Computed values

[r2SCAN] lutetium indium silicide (Lu2InSi2) in P4/mbm, tetragonal, (211) surface: specific surface energy = 1.03 J m⁻²
[r2SCAN] SnHPO3 in C2/m: modulus of rigidity (G) = 8 GPa, modulus of elasticity in tension = 19 GPa
[r2SCAN] Sm18Si4As17 in R-3m: volume = 25.7 Å³ per atom
[r2SCAN] scandium hafnium nitride (ScHfN) in P3m1, trigonal: volume = 15.7 Å³ per atom
[r2SCAN] NaLiSrGeO4 in I-4, (100) surface (remark: on (100), nearest to Na and O): r2SCAN activation energy for H2 dissociation from the gas phase = 0.17 eV, Ea(H2* dissociation, r2SCAN) = 0.28 eV, r²SCAN transition state energy for dissociative chemisorption of H2 = 0.17 eV, energy of dissociatively adsorbed H2 with adjacent fragments, using the r²SCAN functional = 0.11 eV
[r2SCAN] Li3LaSb2 in P-3m1, (0001) surface (remark: may be polar): specific surface energy = 0.67 J m⁻²
[G0W0 from r2SCAN] AlGeTe in R-3m, rhombohedral, start: r²SCAN: lowest direct Eg^QP (G0W0 from r2SCAN) = 1.39 eV, G₀W₀/r²SCAN gap difference Eg(direct) − Eg(fundamental) = 0.00 eV
[r2SCAN] FePt2Zn in I4/mmm, (111) surface: specific surface energy = 1.94 J m⁻²
[HSE06] Ge3Ta4O16 in I-43m, cubic: volume = 12.4 Å³ per atom
[r2SCAN+rVV10] TcIn26P26Se in F-43m: ΔEf = -0.31 eV per atom
[r2SCAN] C14 HfAl2 in P63/mmc: modulus of rigidity (G) = 101 GPa, modulus of elasticity in tension = 240 GPa
[r2SCAN] zirconium tantalum carbide (ZrTa2C3) in C2/c, monoclinic: modulus of rigidity (G) = 217 GPa, modulus of elasticity in tension = 525 GPa
[TASK] Be2Ga2Al4O11 in C2/c: calculated Eg,dir^TASK − Eg,fund^TASK = 0.06 eV
[r2SCAN] copper tantalum oxide (CuTaO3) in R-3c, rhombohedral, (10-11) surface: specific surface energy = 0.90 J m⁻²
[r2SCAN] thulium nickel aluminum silicide (Tm3NiAl3Si2) in P-62m, hexagonal: B0 = 105 GPa
[r2SCAN] rock-salt SrO in Fm-3m: hydrogenic donor ionization energy ED = 43.12 meV, donor Bohr radius = 9.6 Å, total (electronic + ionic) dielectric constant ε0 for screening of a point charge = 17.0
[r2SCAN+rVV10] Tm2OS2 in P2_1/c, monoclinic: ρ_calc = 7.67 g cm⁻³, decomposition energy ΔEd (compound minus competing phases) = 6 meV/atom
[r2SCAN] intermetallic TaW2Mo in Fm-3m, cubic, (111) surface: specific surface energy = 3.65 J m⁻²
[r2SCAN+rVV10] lithium cobalt phosphide (LiCoP) in P-62m, hexagonal: ρ_calc = 4.75 g cm⁻³, decomposition energy ΔEd (compound minus competing phases) = 117 meV/atom, cohesive energy = 3.93 eV per atom, DOS at EF = 0.42 per eV per atom
[r2SCAN] Ni16Be8Si8H in Immm, orthorhombic, nonmagnetic calculation: volume = 9.6 Å³ per atom
[r2SCAN] Mg5In2Ga4O8(PO4)4 in C2/m, monoclinic: ρ_calc = 4.45 g cm⁻³, decomposition energy ΔEd (compound minus competing phases) = 69 meV/atom, cohesive energy = 5.17 eV per atom
[r2SCAN] CoNi3Pt2 in Pm: ρ_calc = 13.86 g cm⁻³, decomposition energy ΔEd (compound minus competing phases) = 38 meV/atom, cohesive energy = 5.08 eV per atom, DOS at EF = 0.78 per eV per atom
[r2SCAN] Sc4B2N3 in P-3m1, trigonal: total magnetic moment per atom = 0.00 μB/atom
[r2SCAN+rVV10] RbNdMo2O8 in Pbcn: volume = 16.4 Å³ per atom [measured: volume 16.66 Å³/atom (diffraction)]
[PBEsol] lead platinum telluride (PbPtTe) in P2_13, cubic: ρ_calc = 12.16 g cm⁻³, decomposition energy ΔEd (compound minus competing phases) = -25 meV/atom, DOS at EF = 0.23 per eV per atom
[r2SCAN] intermetallic Zr5Pt2In4 in Cmmm, orthorhombic: B0 = 107 GPa
[r2SCAN+rVV10] half-Heusler magnesium silver antimonide: ΔEf = -0.25 eV per atom
[the study of a defect (r2SCAN, against HSE06's band edges, with one trapped carrier's self-interaction removed)] scandium molybdenum oxide (Sc2MoO6) in P4_2/mnm, tetragonal, Cu in an interstitial position: defect formation energy for a midgap Fermi level, minimized over the allowed atomic chemical potentials = 0.03 eV, formation energy of interstitial Cu at mid-gap, referenced to elemental Cu = 0.03 eV
[r2SCAN] calcium niobium oxide (Ca4Nb2O9) in P-3c1, trigonal, nonmagnetic calculation: ρ_calc = 4.04 g cm⁻³, cohesive energy = 6.35 eV per atom
[PBEsol] intermetallic BaThZr5Pb in Cmcm, orthorhombic: modulus of rigidity (G) = 20 GPa, modulus of elasticity in tension = 53 GPa
[r2SCAN+U] iron(II) carbonate (FeCO3) in C2/c, monoclinic: site magnetic moment (max.) = 3.50 μB, net magnetization = 0.00 T, energy change from FM to the most stable non-FM ordering = -6 meV per magnetic atom [measured: FeCO3 (calcite type, R-3c): ordered moment 5 μB (for Fe, neutron diffraction)]
[r2SCAN+rVV10] CsLa2PS2 in R-3m, rhombohedral: ρ_calc = 4.56 g cm⁻³, decomposition energy ΔEd (compound minus competing phases) = 2 meV/atom, cohesive energy = 5.22 eV per atom